Simulation summary

tetragonal TiCrCo₂ (P4/mmm) by PBEsol -> density of states within about 0.4 eV of the Fermi level 0.721 states/eV per atom, spin polarisation near the Fermi level 46.65 %, largest spin moment on one atom 2.111 μB
scheelite-type calcium selenate, neutral Ca vacancy, 24-atom simulation cell by r²SCAN -> net spin moment of the cell 2 μB, largest spin moment on one atom 0.307 μB
tetragonal ordered GaAs₀.₅Sb₀.₅(110) slab (I-42d), 8.4-Å-thick slab by r²SCAN -> ionization potential 4.96 eV
tetragonal ScPtCu(100) slab (I4mm), 6.7-Å-thick slab by WC -> density of states within about 0.2 eV of the Fermi level 0.591 states/eV per atom
monoclinic Co₃In₂O₈(110) slab (C2/m), 9.9-Å-thick slab by r²SCAN -> work function 5.37 eV
monoclinic In₆Se₃S₂ (C2/m), neutral Se vacancy (6-fold site), 33-atom simulation cell by HSE06 -> density of states within about 0.4 eV of the Fermi level 0.266 states/eV per atom
rhombohedral YRhAl₄Ge₂ (R-3m) by PBEsol -> formation energy -0.60 eV/atom
TaIr, (101)-oriented slab, parent-cubic {210} orientation, thickness of about 11 Å, with replacement of the outermost iridium by cobalt by PBEsol -> mean distance to the nearest neighbour 2.565 Å, height between the outermost atoms 8.863 Å, distance from a replaced site to the nearest atom of the rest of the film 2.435 Å
tetragonal La₂Mn₃RhP₄ (P-4m2) by PBEsol -> density of states within about 0.4 eV of the Fermi level 0.744 states/eV per atom
cubic MgS₂(110) slab (Pa-3), 8.6-Å-thick slab by PBEsol+D3 (remark: doubtful: it includes the strain energy of another functional's geometry) -> surface energy 1.08 J/m2
NbMo3S4Se4 (P-6m2), Cl substituting for Se (next to 3 Nb), 1 in 16 by r2SCAN+rVV10 -> density of states within about 0.4 eV of the Fermi level 0.166 states/eV per atom
orthorhombic Pd₈AuSn₂(001) slab (Immm), 17.9-Å-thick slab by r²SCAN -> density of states within about 0.2 eV of the Fermi level 0.410 states/eV per atom
orthorhombic YZn₄Ga₂(110) slab (Cmmm), 3.9-Å-thick slab by LDA -> computed band gap 0.00 eV
monoclinic La₅Ti₂O₁₂ (C2/m), neutral Ti vacancy, 38-atom simulation cell by r²SCAN -> density of states within about 0.4 eV of the Fermi level 1.030 states/eV per atom
K2Au4AsPSe8 (P222) by HSE06 -> onset of strong absorption (10 per μm) 2.580 eV, reflectance at 589 nm 23.69 %, refractive index at 589 nm 2.872, extinction coefficient at 589 nm 0.249, refractive index at 193 nm 2.018, extinction coefficient at 193 nm 1.323
rhombohedral ordered Sc₀.₆In₀.₂Ga₀.₂N (R3m), neutral N vacancy (site 4 of 5), relative to the pure elements, supercell of 40 atoms by SevenNet-l3i5 (machine-learned potential) -> formation energy 2.09 eV
hexagonal Ni₂Mo₃O₈ (P6₃mc), H incorporated on the O sublattice (next to 2 Mo and 2 Ni), substitution level 1/16 by r²SCAN (remark: doubtful: the cells may differ in a second way, such as a distortion that only some of them made, so their differences needn't come from the stated change) -> largest spin moment on one atom 1.652 μB
orthorhombic ZnAlNO(100) slab (Pca2₁), 5.5-Å-thick slab by HSE06 -> mean distance to the nearest neighbour 1.783 Å, distance between the film's outermost nuclei 3.977 Å, shortest distance between two atoms 1.719 Å
tetragonal BaMgGaSn₂ (I-4m2) by MS0 (remark: doubtful: it includes the strain energy of another functional's geometry) -> formation energy -0.46 eV/atom
V3AlC2 (P63/mmc), N substituting for C, 1 in 16 by HSE06 -> density of states within about 0.4 eV of the Fermi level 0.354 states/eV per atom
MnAu2Ga (Fm-3m) by PBEsol -> density of states within about 0.4 eV of the Fermi level 0.408 states/eV per atom, spin polarisation near the Fermi level -18.84 %, largest spin moment on one atom 3.832 μB
monoclinic ZrMo₃Hf₂Ta₂C₄N₄ (C2/m) by optPBE-vdW (remark: doubtful: it includes the strain energy of another functional's geometry) -> energy of mixing from Zr2HfTaC2N2 and Mo2HfTaC2N2 in the C2/m structure -6.367 meV/atom
orthorhombic Au₄InSn₂(010) slab (Pbam), 5.2-Å-thick slab by LDA (remark: doubtful: it includes the strain energy of another functional's geometry) -> surface energy 0.95 J/m2
KB2TaO6 (Pmn21), neutral B vacancy, 40-atom cell, from the pure elements by r²SCAN -> formation energy 9.32 eV
tetragonal Ag₈Al(001) slab (I4/mmm), 8.1-Å-thick slab by optB88-vdW -> work function 4.34 eV
VMnIrNi (Pmmm) by N12 (remark: doubtful) -> density of states within about 0.4 eV of the Fermi level 0.960 states/eV per atom, spin polarisation near the Fermi level -10.37 %, largest spin moment on one atom 2.341 μB
triclinic NaInSb (P1), Sn incorporated on the Sb sublattice (8-fold site), substitution level 1/12 by r²SCAN -> substitution energy 0.81 eV
monoclinic RuFeP₄ (P2/m) by SevenNet-0 (machine-learned potential) -> bulk modulus 164 GPa
tetragonal U₂Co₂Sn (P4/mbm) by PBEsol -> volume 17.5 Å³/atom
orthorhombic MoPt₂Si₃ (Pmc2₁) by r²SCAN -> volume 14.7 Å³/atom [observed: volume = 14.57 Å³/atom (293 K, diffraction)]
hexagonal Mg₃YZn₃(0001) slab (P6₃/m), 9.1-Å-thick slab by r²SCAN -> mean distance to the nearest neighbour 2.693 Å, distance between the film's outermost nuclei 7.431 Å, shortest distance between two atoms 2.540 Å
tetragonal BeZnGe₂As₄(100) slab (I-4), 8.3-Å-thick slab by PBEsol -> ionization potential 4.90 eV